First-principles data

When InWTi2Sc2 in P4/mmm, No. 123 is calculated with DFT (PBEsol), the bulk modulus is 100 GPa.

When Bi3KRb2O9 (1 0 1) in P4/mmm, No. 123 is calculated with DFT (r2SCAN), the surface energy is 0.84 J/m2.

We ran r2SCAN+rVV10 on VKCl6 (1 1 2) in I-4, No. 82 (remark: may be polar) and found that its surface energy is 0.28 J/m2.

We ran hybrid DFT (HSE06) on PmCu2BS4 in P3121 (remark: 4f levels left out) and found that its computed least direct gap is 2.01 eV.

We ran DFT (r2SCAN) on ReWV2 in Fm-3m, No. 225 and found that its net magnetic moment is 0.00 μB/atom.

When Al2FeMn in I4/mmm, No. 139 (double counting: fixed, bands: r2scan, kelvin: 600) is calculated with r2SCAN+DMFT at 600 K with a fixed double counting, the resistivity's change with a tenth of the assumed scattering rate is 16 %, the paramagnet's power factor at 600 K by DMFT is 1.0 μW/(cm K²) and the paramagnet's electronic thermal conductivity at 600 K by DMFT is 10.4 W/(m K).

When SnBeP2 in P-4m2, No. 115 (temperature: 300) is calculated with Boltzmann equation in r2SCAN, the mean lattice thermal conductivity in r2SCAN at 300 K is 44.1 W/(m K), the lattice thermal conductivity in its worst direction at 300 K by the Boltzmann equation in r2SCAN is 29.75 W/(m K), the ratio of the best direction's lattice thermal conductivity to the worst's at 300 K by the Boltzmann equation in r2SCAN is 1.72, the mean width of the phonons, as a share of their frequency, at 300 K by the Boltzmann equation in r2SCAN is 0.41 % and the share of the lattice thermal conductivity that is tunnelling between modes at 300 K by the Boltzmann equation in r2SCAN is 0.07 %.

We ran r2SCAN+U on the (201) surface of CoCrB2O6 in C2/c and found that its surface energy is 0.96 J/m2.

When the (111) surface of Ag3Au3Ge10P12 in C2 is calculated with r2SCAN+rVV10 (remark: may be polar), the surface energy is 1.03 J/m2.

When 4H-aluminium nitride is calculated with DFT (r2SCAN), the volume is 10.4 Å³/atom.

We ran r2SCAN+rVV10 on OsAsSe in P21/c, No. 14 and found that its density is 10.69 g/cm³, its energy above competing phases is -60 meV/atom and its cohesive energy is 5.14 eV/atom. In the lab, OsAsSe (P21/c) shows a density of 10.77 g/cm³ (arsenopyrite type, 298 K, X-ray density).

When Zn3Tl2Te4 in P-3m1, No. 164 is calculated with DFT (r2SCAN), the net magnetic moment is 0.00 μB/atom.

When As2Te3 (diarsenic tritelluride) in P-3m1, No. 164 is calculated with r2SCAN+rVV10, the bulk modulus is 35 GPa. In the lab, As2Te3 (C2/m) shows a bulk modulus of 24 GPa (powder, high-pressure X-ray diffraction).

We ran DFT (r2SCAN) on ordered Mg0.5Zn0.5O in R-3m, No. 166 (temperature: 300, grain: 20) and found that its lattice thermal conductivity along c at 300 K by the Boltzmann equation in r2SCAN is 10.03 W/(m K).

When Sc3Se4 (1 1 0) in Pm-3m, No. 221 is calculated with DFT (r2SCAN), the surface energy is 0.57 J/m2.

We ran r2SCAN+rVV10 on Sr2Ag2Hg2Nb3O10 in Cmmm and found that its volume is 15.3 Å³/atom.